DFT results

formula & space group & case & functional & remark & result & measured \\
\hline
HfNO₂Sc & I2₁2₁2₁, #24 & - & HSE06 hybrid DFT & - & lattice constant a 5.359 Å; lattice constant b 5.671 Å; lattice constant c 7.989 Å; density 7.372 g/cm³; mean distance to the nearest neighbour 2.064 Å & - \\
hexagonal diamond Si & P63/mmc & +2% biaxial strain in the (11-20) plane, other dimensions held & r2SCAN meta-GGA & without LO-TO splitting & highest zone-center phonon frequency 498 cm⁻¹ & unstrained Si (4-layer polytype, P63/mmc): highest zone-centre phonon = 516 cm⁻¹ (powder, Raman at room temperature) \\
Cd₃MgSe₆Zn₂ & P3m1, #156 & +0.8% equibiaxial strain in (11-20) & DD-r2SCANH & - & calculated smallest direct gap 2.218 eV & - \\
krypton & Pm-3n, #223 & - & rVV10 & without LO-TO splitting & highest zone-center phonon frequency 94 cm⁻¹ & - \\